First-principles data

Task: estimate the PBE result for Ga2AsSb (Pmc21, No. 26).
Answer: longest distance from As to its first shell of neighbours 2.530 Å

Task: estimate the PBE result for Ni5Zn2Al3 (P4/mmm, No. 123) (-1% equibiaxial strain in (100)).
Answer: calculated band gap 0.00 eV

Task: estimate the PBEsol result for wurtzite InN (P63mc).
Answer: volume 15.5 Å³/atom
Measurements on it find a volume of 15.39 Å³/atom (diffraction).

Task: estimate the PBEsol result for Mg2ZnO3 (C2/m, No. 12) (-3% equibiaxial strain in (001)) (remark: doubtful).
Answer: hole mass (harmonic mean over directions) 1.465 m_e

Task: estimate the PBE result for a 2D sheet of SnTe2 (remark: without LO-TO splitting).
Answer: highest zone-center phonon frequency 173 cm-1

Q: What does MACE-MPA-0 (machine-learned potential) give for Pd2Si (Fm-3m, No. 225) (remark: without LO-TO splitting)?
A: The highest zone-center phonon frequency is 293 cm-1.

Task: estimate the PET-OMAD-S+D3(BJ) (machine-learned potential) result for CsPbBr2I (Amm2, No. 38).
Answer: formation energy -1.40 eV/atom

Q: What does MACE-MPA-0 (machine-learned potential) give for CoCu2 (C2/m, No. 12) (remark: without LO-TO splitting)?
A: The highest zone-center phonon frequency is 244 cm-1.

Task: estimate the BLYP+D3(BJ) result for alpha-Mg3Bi2 (P-3m1, No. 164).
Answer: shear modulus (Hill average) 20.16 GPa, Young's modulus (Hill average) 52.33 GPa, elastic constant C11 70.91 GPa, elastic constant C12 38.66 GPa, elastic constant C13 22.40 GPa and elastic constant C33 80.50 GPa
As measured, it has a shear modulus of 13.4 GPa (resonant ultrasound spectroscopy) and a Young's modulus of 36 GPa (by resonant ultrasound spectroscopy).

Q: What does optB86b-vdW give for Pb4SSe2Te (Pmm2, No. 25) (at 4.5 GPa)?
A: The volume is 27.6 Å³/atom.

Q: What does PBE+D3(BJ) give for Ge5SiN8 (Pm, No. 6) (+2% equibiaxial strain in (100))?
A: The calculated band gap is 2.30 eV.

Task: estimate the r2SCAN+D3(BJ) result for In3GaTeSe3 (Pm, No. 6) (-1.5% equibiaxial strain in (001)).
Answer: calculated band gap 0.93 eV

Q: What does HSEsol give for Ba2TiSnO6 (P4/mmm, No. 123) (+2.4% uniaxial deformation along [001]) (remark: doubtful: the step to a band edge, which was taken from another method's bands, may not hold here)?
A: The calculated band gap is 3.96 eV.

Task: estimate the GFN1-xTB (tight binding) result for Ge9Si (I-4m2, No. 119) (+2.25% shear deformation between [100] and [001]) (remark: without LO-TO splitting).
Answer: highest zone-center phonon frequency 316 cm-1

Q: What does WC give for CaNi2P2 (I4/mmm, No. 139) (+2.4% uniaxial deformation along [001])?
A: The calculated band gap is 0.00 eV.

Task: estimate the r2SCAN+D3(BJ) result for Sb2PI (P3m1).
Answer: volume 28.5 Å³/atom

Q: What does PBE give for Sn3Ge2C (Imm2, No. 44) (remark: doubtful: it includes the strain energy of another functional's geometry)?
A: The formation energy is 0.38 eV/atom.

Task: estimate the PBE result for PdRuFe4 (Cmme, No. 67) (+2.4% biaxial strain in (001), no Poisson relaxation).
Answer: mean distance to the nearest neighbour 2.502 Å, shortest distance from Pd to its first shell of neighbours 2.647 Å and longest distance from Pd to its first shell of neighbours 3.108 Å

Task: estimate the PBE result for AgInSn2 (C2/m, No. 12).
Answer: calculated band gap 0.00 eV

Q: What does PBE give for PbSrHfTiO6 (F-43m)?
A: The lowest optical phonon at the zone centre (negative if imaginary) is -120.4 cm⁻¹ and the mean electronic relative permittivity is 6.270.

Task: estimate the MACE-MPA-0 (machine-learned potential) result for ZrTi3CrN5 (I4mm, No. 107).
Answer: elastic constant C44 93.34 GPa

Q: What does non-SCC DFTB (tight binding) give for lonsdaleite (C) (P63/mmc) (-0.8% biaxial strain in the (0001) plane)?
A: The mean electron effective mass is 0.46 m_e.
When unstrained C (diamond, Fd-3m) is measured, the electron mass is 0.386 m_e (single crystal, conductivity, time-resolved cyclotron resonance).

Q: What does PBEsol give for MgLa6Al (P4/mmm, No. 123)?
A: The calculated band gap is 0.00 eV.

Q: What does PBEsol give for Ti2Pt2SiGe (P-4m2) (-3.6% uniaxial strain along [100], other dimensions held)?
A: The lowest optical phonon at the zone centre (negative if imaginary) is 115.2 cm⁻¹.